DFT results

Within HSE06, monoclinic ZnCd₅Se₃TeS₂ (Pm, No. 6) (remark: doubtful: it includes the strain energy of another functional's geometry) is found to have a formation energy referenced to the Pm phases of ZnCd₅Se₃Te₃ and ZnCd₅Se₃S₃ of 12.27 meV/atom.
Ru2CoAl2 (I4/mmm) was studied in PET-OMat-S (machine-learned potential) (remark: without LO-TO splitting), where its highest Γ-point phonon frequency equals 377 cm-1.
Within r²SCAN+SOC, a neutral La vacancy (15-fold site) in Mg3La4Co2 (P2/m) (36-atom cell, from the pure elements) (remark: doubtful: it includes the strain energy of another functional's geometry) is found to have a formation energy E_f of 2.42 eV.
Within r2SCAN, V_Ti× (site 2 of 3) in monoclinic HfTi₃O₈ (Cm, No. 8) (36-site supercell) is found to have a total magnetization of the cell of 4 Bohr magnetons and a largest single-site spin moment (m_max) of 0.748 Bohr magnetons.
In experiments on Na3PS4 (P-421c), the volume is 21.44 Å³/atom (300 K, diffraction). Within AM05, orthorhombic Na₃PS₄ (Pmn2₁, No. 31) is found to have an atomic volume of 26.5 Å³ per atom.
Within r2SCAN, the (110) surface of TaMnCo2 (Fm-3m) (4.2 Å film) is found to have a surface energy of 2.74 J/m².
Ag2HgGeSe3Te (Cm) was studied in PBEsol, where its atomic volume equals 27.0 Å³ per atom.
Taᵢ× in rhombohedral Y₃Zr₃TaN₈ (R3̄m, No. 166) (60-site supercell) was studied in PBEsol, where its density of electronic states g(E) within roughly 0.4 eV on either side of the Fermi level equals 0.205 states/eV per atom.
Within BLYP, the (100) surface of Pb2SeTe (I41/amd) (9.4 Å film) is found to have an IP of 4.14 eV.
hexagonal Ir₃Zn (112̄0) (P6̄m2, No. 187) (film thickness 4.1 Å) was studied in MVS, where its density of electronic states g(E) within roughly 0.2 eV on either side of the Fermi level equals 0.731 states/eV per atom.
Ti_Zr in tetragonal ZrNb₃C₂N₂ (P4/mmm, No. 123) (1 in every 4 substituted) was studied in r2SCAN, where its energy of substitution equals 0.11 eV.
Within r2SCAN, tetragonal Co₂PtNi₂ (110) (I4/mmm, No. 139) (film thickness 5.5 Å) is found to have a calculated bandgap energy of 0.00 eV.
V_Sn× in tetragonal RuZnSn₄ (I4/mcm, No. 140) (24-atom supercell, referenced to the pure elements) was studied in PBEsol, where its formation energy E_f equals 1.15 eV.
Within PBEsol, monoclinic CoIr₅Cu₂Al₆ (Pm, No. 6) is found to have a heat of formation of -0.22 eV per atom.
Within PET-MAD-S 1.6 (machine-learned potential), V_C× (site 1 of 2) in triclinic Hf₈C₃N₃ (P1̄, No. 2) (28-atom supercell, referenced to the pure elements) is found to have a formation energy E_f of 2.30 eV.
Y_La (site 3 of 4) in tetragonal La₉InAl₂ (P4/mmm, No. 123) (1 in every 18 substituted) was studied in AM05, where its density of electronic states g(E) within roughly 0.4 eV on either side of the Fermi level equals 1.179 states/eV per atom.
Within WC, tetragonal LiLuF₄ (I4₁/a, No. 88) is found to have an electron effective mass m* of 0.55 m_e.
MgPb5S2Se4 (P-1) was studied in r2SCAN, where its calculated widest band gap in the vicinity of the Fermi level equals 0.978 eV and its calculated highest occupied to lowest unoccupied eigenvalue gap equals 0.978 eV.
Within r2SCAN, tetragonal Ag₂In₂Sn (101) (P4/mbm, No. 127) (film thickness 6.1 Å) (remark: doubtful) is found to have a density of electronic states g(E) within roughly 0.2 eV on either side of the Fermi level of 0.339 states/eV per atom.
V_In× in trigonal Au₂Ag₇InSn₂ (P3m1, No. 156) (48-site supercell) was studied in HSE06, where its density of electronic states g(E) within roughly 0.4 eV on either side of the Fermi level equals 0.263 states/eV per atom.
Within PBEsol, monoclinic YScTaNbO₈ (P2, No. 3) (remark: doubtful) is found to have an electron effective mass m* of 2.14 m_e.
Within HSE12, the (001) surface of SrPS4 (P-1) (14.9 Å film) is found to have an electron affinity χ of 3.02 eV.
Within HSE06, clinopyroxene CaZnGe₂O₆ is found to have a calculated widest band gap in the vicinity of the Fermi level of 4.546 eV and a calculated highest occupied to lowest unoccupied eigenvalue gap of 4.546 eV.
orthorhombic Ni₃Fe₄Cu (Cmmm, No. 65) was studied in r2SCAN, where its heat of formation equals -0.05 eV per atom.